Ti5In2Sb (space group I4/mmm), neutral Sb-on-In antisite, 32-atom cell by GGA-PBEsol => N(E) within ~0.4 eV of EF 0.845 states/eV per atom
CuGa4Al (space group I4/mcm, tetragonal) by BEEF-vdW => N(E) within ~0.4 eV of EF 0.308 states/eV per atom
V3CoNi2Si3 (space group P3m1, trigonal), v_Si^{0} (site 2 of 3), calculated in a cell of 36 atoms by r²SCAN (remark: doubtful) => N(E) within ~0.4 eV of EF 0.595 states/eV per atom, spin polarisation in the vicinity of the Fermi level 2.82 %, total magnetization of the cell 9.043 Bohr magnetons, largest single-site spin moment (m_max) 1.438 Bohr magnetons
MgYCoCu3 (space group R3m, rhombohedral) by LDA => N(E) within ~0.4 eV of EF 0.670 states/eV per atom
La2GaSb4 (space group P-4m2, tetragonal) by HSE06 => N(E) within ~0.4 eV of EF 0.233 states/eV per atom
Ti10Ga3As3 (space group P-62m, hexagonal), Hf_Ti (next to 2 As, 3 Ga and 10 Ti), substituted fraction x = 1/20 by rMS-RPBEl => N(E) within ~0.4 eV of EF 0.696 states/eV per atom
Co2FeAl (space group Fm-3m, cubic) by LDA => N(E) within ~0.4 eV of EF 0.552 states/eV per atom, spin polarisation in the vicinity of the Fermi level -19.75 %, largest single-site spin moment (m_max) 2.681 Bohr magnetons; vs measured: CoFe0.5Al0.5 (Pm-3m): ordered moment = 2.68 μB (film, 10 nm, for Fe, 300 K, XMCD sum rules)
IrRh3 (space group I4/mmm, tetragonal) by GGA-PBEsol => N(E) within ~0.4 eV of EF 1.193 states/eV per atom
Mg4Au3In (space group R-3m, rhombohedral) by LDA => N(E) within ~0.4 eV of EF 0.294 states/eV per atom
D024 TiPt3 (space group P63/mmc), Cd substituting for Pt (site 1 of 2), 1 in 24 by HSE06 => N(E) within ~0.4 eV of EF 0.333 states/eV per atom
Nb6CuAsP (space group P-6, hexagonal) by LDA => N(E) within ~0.4 eV of EF 0.769 states/eV per atom
AuCuIn2Sn4 (space group P3m1), neutral In-on-Cu antisite, 32-atom cell by HSE06 (remark: doubtful: the cell, or its vacuum, may be too small for this result) => N(E) within ~0.4 eV of EF 0.359 states/eV per atom